Q: What does HSE06 hybrid DFT give for Cs2TlCuF6 in Fm-3m, #225?
A: The calculated E_g (direct) is 1.70 eV and the calculated fundamental gap including spin–orbit effects is 1.68 eV.

Task: estimate the HSE06 hybrid DFT result for Zn2NCl in Pna2_1, #33.
Answer: calculated E_g (direct) 3.61 eV and calculated fundamental gap including spin–orbit effects 3.61 eV
As measured, it has a band gap of 3.21 eV.

Task: estimate the HSE06 hybrid DFT result for TlScTe2 in R-3m, #166.
Answer: calculated E_g (direct) 1.09 eV, calculated fundamental gap including spin–orbit effects 0.35 eV and calculated minimum direct band gap with spin-orbit coupling 0.92 eV

Task: estimate the HSE06 hybrid DFT result for V5W3O20 in P1.
Answer: calculated E_g (direct) 1.95 eV and calculated fundamental gap including spin–orbit effects 1.76 eV

Q: What does HSE06 hybrid DFT give for FrRhF6 in R-3, #148?
A: The calculated E_g (direct) is 2.06 eV.

Task: estimate the HSE06 hybrid DFT result for AgMg(SO4)2 in P-1.
Answer: calculated E_g (direct) 1.51 eV

Task: estimate the HSE06 hybrid DFT result for BaCuPaS4 in P21/m.
Answer: calculated E_g (direct) 1.56 eV, calculated fundamental gap including spin–orbit effects 1.35 eV and calculated minimum direct band gap with spin-orbit coupling 1.40 eV

Task: estimate the HSE06 hybrid DFT result for CuScSnTe2Se in Cmcm.
Answer: calculated E_g (direct) 1.48 eV, calculated fundamental gap including spin–orbit effects 1.10 eV and calculated minimum direct band gap with spin-orbit coupling 1.34 eV

Q: What does r2SCAN+rVV10 give for C26H24Cl2FeN8O10S2 in P-1, #2?
A: The calculated E_g (direct) is 1.25 eV.

Q: What does HSE06 hybrid DFT give for C3H4N4Na2O7 in C2/c, #15?
A: The calculated E_g (direct) is 2.82 eV and the calculated fundamental gap including spin–orbit effects is 2.81 eV.

Task: estimate the r2SCAN+U result for LiAgUCl6 in P-31c, #163.
Answer: calculated E_g (direct) 1.69 eV and calculated fundamental gap including spin–orbit effects 1.39 eV

Q: What does HSE06 hybrid DFT give for Sn2P2S6 in Pc, #7?
A: The calculated E_g (direct) is 2.90 eV, the calculated fundamental gap including spin–orbit effects is 2.78 eV and the calculated minimum direct band gap with spin-orbit coupling is 2.87 eV.

Q: What does HSE06 hybrid DFT give for K2SnSi3O9 in R3, #146?
A: The calculated E_g (direct) is 6.05 eV, the calculated fundamental gap including spin–orbit effects is 5.99 eV and the calculated minimum direct band gap with spin-orbit coupling is 6.05 eV.

Q: What does HSE06 hybrid DFT give for Li3MnH7 in Cm, #8?
A: The calculated E_g (direct) is 2.82 eV.

Task: estimate the HSE06 hybrid DFT result for SnVF4 in Cmmm.
Answer: calculated E_g (direct) 2.20 eV and calculated fundamental gap including spin–orbit effects 2.02 eV

Q: What does HSE06 hybrid DFT give for C12H10Cl2HgN4 in P-1, #2?
A: The calculated E_g (direct) is 4.31 eV, the calculated fundamental gap including spin–orbit effects is 4.24 eV and the calculated minimum direct band gap with spin-orbit coupling is 4.30 eV.

Task: estimate the HSE06 hybrid DFT result for Sr4CrMoO8 in C2/m, #12.
Answer: calculated E_g (direct) 1.76 eV

Q: What does HSE06 hybrid DFT give for K2HfSnS4 in P2/m, #10?
A: The calculated E_g (direct) is 0.79 eV, the calculated fundamental gap including spin–orbit effects is 0.59 eV and the calculated minimum direct band gap with spin-orbit coupling is 0.79 eV.

Task: estimate the HSE06 hybrid DFT result for CsGaH3 in P-1, #2.
Answer: calculated E_g (direct) 4.22 eV and calculated fundamental gap including spin–orbit effects 4.12 eV

Task: estimate the HSE06 hybrid DFT result for KTmMgBr6 in P-31c, #163 (remark: 4f levels left out).
Answer: calculated E_g (direct) 5.76 eV

Q: What does HSE06 hybrid DFT give for CoAlTeO6 in C2/c?
A: The calculated E_g (direct) is 2.30 eV and the calculated fundamental gap including spin–orbit effects is 2.30 eV.

Task: estimate the r2SCAN meta-GGA result for BaZrV2O8 in C2/m.
Answer: calculated E_g (direct) 3.51 eV

Q: What does HSE06 hybrid DFT give for Na2TlTiBr6 in P1, #1?
A: The calculated E_g (direct) is 2.55 eV and the calculated fundamental gap including spin–orbit effects is 2.45 eV.

Task: estimate the HSE06 hybrid DFT result for KBa2PuO6 in P21/c.
Answer: calculated E_g (direct) 3.51 eV

Task: estimate the HSE06 hybrid DFT result for NaPdGaO4 in Imma.
Answer: calculated E_g (direct) 3.10 eV and calculated fundamental gap including spin–orbit effects 2.67 eV

Q: What does HSE06 hybrid DFT give for RbNiRhS3 in P21/m?
A: The calculated E_g (direct) is 2.07 eV.

Task: estimate the HSE06 hybrid DFT result for Mg3FeSi2O8 in P2_1/c, #14.
Answer: calculated E_g (direct) 4.08 eV

Task: estimate the HSE06 hybrid DFT result for ScInS2 in R3m.
Answer: calculated E_g (direct) 2.22 eV and calculated fundamental gap including spin–orbit effects 0.88 eV

Task: estimate the HSE06 hybrid DFT result for CaBiF5 in C2/c, #15.
Answer: calculated E_g (direct) 5.24 eV, calculated fundamental gap including spin–orbit effects 4.66 eV and calculated minimum direct band gap with spin-orbit coupling 4.66 eV

Task: estimate the HSE06 hybrid DFT result for MgMnGaO4 in P4_122, #91.
Answer: calculated E_g (direct) 3.24 eV

Q: What does GW (G0W0@r2SCAN) give for CdAlSbSe in R3m?
A: The calculated E_g (direct) is 1.49 eV, the Z_VBM is 0.78, the QP weight at the CBM is 0.80, the calculated fundamental gap including spin–orbit effects is 1.30 eV and the calculated minimum direct band gap with spin-orbit coupling is 1.30 eV.

Q: What does HSE06 hybrid DFT give for C10H18BF3NO3PS in P-1?
A: The calculated E_g (direct) is 4.43 eV and the calculated fundamental gap including spin–orbit effects is 4.40 eV.